Calculations on TaTlS3 (Pnma, no. 62) with HSE06+D3 yield a formation energy of -0.89 eV atom⁻¹.
With DFT-r2SCAN, we obtain for Li5SbO5 (C2/m, no. 12) a formation energy of -2.04 eV atom⁻¹.
Calculations on ordered Ta0.5Nb0.5O2 (I41, no. 80) with DFT-r2SCAN yield a formation energy of -2.83 eV atom⁻¹.
With DFT-r2SCAN, we obtain for Sc2SiTe (R-3m) a formation energy of -1.07 eV atom⁻¹.
With DFT-r2SCAN, we obtain for PdMgGd (P-62m, no. 189) a formation energy of -0.65 eV atom⁻¹.
With r2SCAN+U, we obtain for Fe2Li2Si3O10 (P1, no. 1) a formation energy of -2.53 eV atom⁻¹.
With r2SCAN+rVV10, we obtain for rhombohedral SbI3 (R-3, no. 148) a formation energy of -0.37 eV atom⁻¹. In experiments on it, the formation enthalpy is -100 kJ/mol (at 298 K).
With DFT-HSE06, we obtain for brunogeierite (Fe2GeO4) a formation energy of -1.68 eV atom⁻¹.
Calculations on KLiZnS2 (I-4m2) with DFT-r2SCAN yield a formation energy of -1.32 eV atom⁻¹.
Calculations on Sn2MnHo (P21/m, no. 11) with DFT-r2SCAN yield a formation energy of -0.30 eV atom⁻¹.
With r2SCAN+rVV10, we obtain for MoCrS4 (P-6m2, no. 187) a formation energy of -0.84 eV atom⁻¹.
With vdW-DF-cx, we obtain for ZrAsTe (Immm) a formation energy of -0.95 eV atom⁻¹.
Calculations on Zn2HgMgTe4 (I-42m, no. 121) with r2SCAN+rVV10 yield a formation energy of -0.55 eV atom⁻¹.
Calculations on Nb3Fe20B6 (Fm-3m) with DFT-r2SCAN yield a formation energy of -0.17 eV atom⁻¹.
Calculations on Co4Fe5 (I4/mmm, no. 139) with DFT-r2SCAN yield a formation energy of -0.20 eV atom⁻¹.
Calculations on SnTl2Cl6 (Fm-3m, no. 225) with r2SCAN+rVV10 yield a formation energy of -1.31 eV atom⁻¹.
With DFT-r2SCAN, we obtain for In2AuPd2 (Cmc21, no. 36) a formation energy of -0.45 eV atom⁻¹.
With r2SCAN+rVV10, we obtain for wurtzite AlN (P63mc) a formation energy of -1.69 eV atom⁻¹. Measurements on AlN (P63mc) find a formation enthalpy of -1.648 eV/atom (298.15 K).
Calculations on Rb3AuSn4 (Pmmn) with DFT-r2SCAN yield a formation energy of -0.39 eV atom⁻¹.
Calculations on Co4NaAs12 (Im-3, no. 204) with DFT-r2SCAN yield a formation energy of -0.30 eV atom⁻¹.
With DFT-r2SCAN, we obtain for Ga2Mg2SrN4 (Cm, no. 8) a formation energy of -0.83 eV atom⁻¹.
With DFT-r2SCAN, we obtain for rock-salt BaO a formation energy of -2.76 eV atom⁻¹. In the lab, it shows a formation enthalpy of -133.4 kcal/mol (rock-salt, 298 K).
With DFT-r2SCAN, we obtain for CaZn10Al2 (Fmmm) a formation energy of -0.14 eV atom⁻¹.
With DFT-r2SCAN, we obtain for Ba2SiS4 (Pnma, no. 62) a formation energy of -1.89 eV atom⁻¹.